formula & symmetry & system & measured & method & remark & result \\
\hline
NaInSe$_2$ & R-3m & silicon substituting for indium, 1 out of 7 & - & DFT (r2SCAN) & - & a-axis lattice constant 3.960 angstrom; c-axis lattice parameter 20.87 angstrom; average bond length at the dopant site (6 nearest neighbors) 2.626 angstrom; atomic volume change ΔΩ/Ω$_0$ -1.670 % \\
CoCu$_3$Al$_4$ & P4/mmm & mercury substituting for aluminum (next to 6 Al and 8 Cu), 1 out of 16 & - & DFT (r2SCAN) & - & a-axis lattice constant 2.915 angstrom; c-axis lattice parameter 11.98 angstrom; average bond length at the dopant site (14 nearest neighbors) 2.821 angstrom; atomic volume change ΔΩ/Ω$_0$ 1.657 % \\
TiV$_7$ & R-3m & molybdenum substituting for titanium, 1 out of 4 & - & DFT (PBEsol) & - & a-axis lattice constant 8.462 angstrom; c-axis lattice parameter 10.30 angstrom; average bond length at the dopant site (14 nearest neighbors) 2.776 angstrom; atomic volume change ΔΩ/Ω$_0$ -0.263 % \\
Y$_3$AlO & R-3m & - & - & DFT (r2SCAN) & - & a-axis lattice constant 6.673 angstrom; c-axis lattice parameter 8.178 angstrom \\
YBiO3 & C2/c & Pb substituting for Bi, 1 in 8 & - & hybrid DFT (HSE06) & - & a-axis lattice constant 10.43 angstrom; length of lattice vector b 6.255 angstrom; c-axis lattice parameter 10.63 angstrom; average bond length at the dopant site (3 nearest neighbors) 2.194 angstrom; atomic volume change ΔΩ/Ω$_0$ -0.317 % \\
Nb$_3$Al$_2$C & P4$_1$32 & cadmium substituting for niobium, 1 out of 12 & - & DFT (r2SCAN) & - & a-axis lattice constant 7.117 angstrom; average bond length at the dopant site (2 nearest neighbors) 2.356 angstrom; atomic volume change ΔΩ/Ω$_0$ 0.916 % \\
SrSn$_4$ & C2/c & - & - & DFT (r2SCAN) & - & a-axis lattice constant 4.660 angstrom; length of lattice vector b 17.46 angstrom; c-axis lattice parameter 7.126 angstrom \\
TiPd$_4$ & I4/m & - & - & DFT (r2SCAN) & - & a-axis lattice constant 6.226 angstrom; c-axis lattice parameter 3.845 angstrom \\
ICl & Cmcm & Se substituting for I, 1 in 16 & - & r2SCAN+D3(BJ) & - & a-axis lattice constant 6.813 angstrom; length of lattice vector b 4.850 angstrom; c-axis lattice parameter 8.301 angstrom; average bond length at the dopant site (2 nearest neighbors) 2.399 angstrom; atomic volume change ΔΩ/Ω$_0$ -1.163 % \\
MgZn7S7Te & P1 & In substituting for Zn (site 3 of 7), 1 in 14 & - & DFT (r2SCAN) & - & a-axis lattice constant 3.905 angstrom; length of lattice vector b 7.638 angstrom; c-axis lattice parameter 12.10 angstrom; average bond length at the dopant site (4 nearest neighbors) 2.698 angstrom; atomic volume change ΔΩ/Ω$_0$ 2.257 % \\
LiLa$_2$FeO$_6$ & R-3 & sulfur substituting for iron, 1 out of 4 & - & DFT (r2SCAN) & not the ground state & a-axis lattice constant 5.412 angstrom; c-axis lattice parameter 13.07 angstrom; average bond length at the dopant site (6 nearest neighbors) 1.677 angstrom; atomic volume change ΔΩ/Ω$_0$ -1.423 % \\
SrMgAl$_4$ & P-3m1 & - & - & DFT (r2SCAN) & - & a-axis lattice constant 4.630 angstrom; c-axis lattice parameter 7.262 angstrom \\
MgYIr$_4$ & F-43m & platinum substituting for iridium, 6.25% Pt substitution & - & DFT (r2SCAN) & - & a-axis lattice constant 7.442 angstrom; average bond length at the dopant site (6 nearest neighbors) 2.667 angstrom; atomic volume change ΔΩ/Ω$_0$ 0.258 % \\
lacunar spinel V4GaSe8 & F-43m & - & a = 10.135 Å (diffraction) & DFT (r2SCAN) & - & a-axis lattice constant 10.20 angstrom; density 5.662 g cm⁻³; nearest-neighbor distance averaged over all atoms 2.421 angstrom; minimum nearest-neighbour distance 2.412 angstrom \\
rock-salt scandium monosulphide & Fm-3m & lanthanum substituting for scandium, 1 out of 16 & - & DFT (r2SCAN) & - & a-axis lattice constant 5.262 angstrom; average bond length at the dopant site (6 nearest neighbors) 2.769 angstrom; atomic volume change ΔΩ/Ω$_0$ 3.064 % \\
Rb2CaZn2S4 & C2/m & - & - & DFT (r2SCAN) & - & a-axis lattice constant 15.34 angstrom; length of lattice vector b 3.997 angstrom; c-axis lattice parameter 7.809 angstrom \\
Hg$_4$SSe$_2$Te & P1 & - & - & DFT (r2SCAN) & - & a-axis lattice constant 4.400 angstrom; length of lattice vector b 7.592 angstrom; c-axis lattice parameter 7.623 angstrom \\
CuCoGaO4 & Imma & Pb substituting for Co, 1 in 4 & - & DFT (r2SCAN) & not the ground state & a-axis lattice constant 5.843 angstrom; length of lattice vector b 5.918 angstrom; c-axis lattice parameter 8.614 angstrom; average bond length at the dopant site (4 nearest neighbors) 2.128 angstrom; atomic volume change ΔΩ/Ω$_0$ 4.704 % \\
Na$_2$MnGeO$_4$ & Pc & - & - & DFT (r2SCAN) & - & a-axis lattice constant 5.399 angstrom; length of lattice vector b 5.755 angstrom; c-axis lattice parameter 8.911 angstrom \\
Nb$_5$Al$_3$ & I4/mcm & - & - & DFT (r2SCAN) & - & a-axis lattice constant 10.42 angstrom; c-axis lattice parameter 5.070 angstrom; density 6.580 g cm⁻³; nearest-neighbor distance averaged over all atoms 2.696 angstrom; minimum nearest-neighbour distance 2.535 angstrom \\
BaAg$_2$SiSe$_4$ & I-42m & cadmium substituting for silver, 12.5% Cd substitution & - & DFT (r2SCAN) & - & a-axis lattice constant 7.157 angstrom; c-axis lattice parameter 8.311 angstrom; average bond length at the dopant site (4 nearest neighbors) 2.791 angstrom; atomic volume change ΔΩ/Ω$_0$ 1.202 % \\
Y$_3$Pd$_4$Ga$_4$ & C2/m & cadmium substituting for gallium, 1 out of 12 & - & DFT (r2SCAN) & - & a-axis lattice constant 8.240 angstrom; length of lattice vector b 14.18 angstrom; c-axis lattice parameter 4.170 angstrom; average bond length at the dopant site (10 nearest neighbors) 2.930 angstrom; atomic volume change ΔΩ/Ω$_0$ 1.070 % \\
MgMoN2 & P63/mmc & Sr substituting for Mg, 1 in 8 & - & DFT (r2SCAN) & - & a-axis lattice constant 2.938 angstrom; c-axis lattice parameter 10.75 angstrom; average bond length at the dopant site (6 nearest neighbors) 2.343 angstrom; atomic volume change ΔΩ/Ω$_0$ 4.160 % \\
SnGe$_2$SiSe$_8$ & P2 & chlorine substituting for selenium (next to 1 Si and 1 Sn), 1 out of 16 & - & hybrid DFT (HSE06) & - & a-axis lattice constant 5.973 angstrom; length of lattice vector b 9.823 angstrom; c-axis lattice parameter 6.168 angstrom; average bond length at the dopant site (2 nearest neighbors) 2.617 angstrom; atomic volume change ΔΩ/Ω$_0$ 2.681 % \\
CeCuOS & P4/nmm & - & a = 3.923, c = 8.348 Å (diffraction) & DFT (PBEsol) & - & a-axis lattice constant 3.838 angstrom; c-axis lattice parameter 8.327 angstrom \\
Pb4SnS3Se2 & Imm2 & Ge substituting for Pb (site 4 of 4), 1 in 12 & - & DFT (r2SCAN) & doubtful: the cells may differ in a second way, such as a distortion that only some of them made, so their differences needn't come from the stated change & a-axis lattice constant 4.221 angstrom; length of lattice vector b 6.013 angstrom; c-axis lattice parameter 21.45 angstrom; average bond length at the dopant site (6 nearest neighbors) 2.917 angstrom; atomic volume change ΔΩ/Ω$_0$ -0.658 % \\
Fe$_3$Al$_2$Si$_3$ & P-1 & palladium substituting for iron (8-fold site), 1 out of 12 & - & DFT (r2SCAN) & - & a-axis lattice constant 4.602 angstrom; length of lattice vector b 6.328 angstrom; c-axis lattice parameter 7.468 angstrom; average bond length at the dopant site (8 nearest neighbors) 2.545 angstrom; atomic volume change ΔΩ/Ω$_0$ 2.629 % \\
ilmenite nickel titanium trioxide & - & hafnium substituting for nickel, 1 out of 8 & - & DFT (r2SCAN) & not the ground state & a-axis lattice constant 5.049 angstrom; c-axis lattice parameter 13.89 angstrom; average bond length at the dopant site (6 nearest neighbors) 2.084 angstrom; atomic volume change ΔΩ/Ω$_0$ 2.239 % \\
GaAlN2 & R3m & - & - & DFT (r2SCAN) & - & a-axis lattice constant 6.271 angstrom; c-axis lattice parameter 30.73 angstrom \\
Fe$_3$ZnC & Pm-3m & - & - & DFT (r2SCAN) & - & a-axis lattice constant 3.818 angstrom \\
beta-diplatinum silicide & - & aluminum substituting for platinum (11-fold site), 5.56% Al substitution & - & DFT (PBEsol) & - & a-axis lattice constant 6.565 angstrom; c-axis lattice parameter 3.484 angstrom; average bond length at the dopant site (11 nearest neighbors) 2.756 angstrom; atomic volume change ΔΩ/Ω$_0$ 0.393 % \\
Zr3S2Se4 & P3m1 & - & - & r2SCAN+D3(BJ) & - & a-axis lattice constant 3.748 angstrom; c-axis lattice parameter 18.20 angstrom \\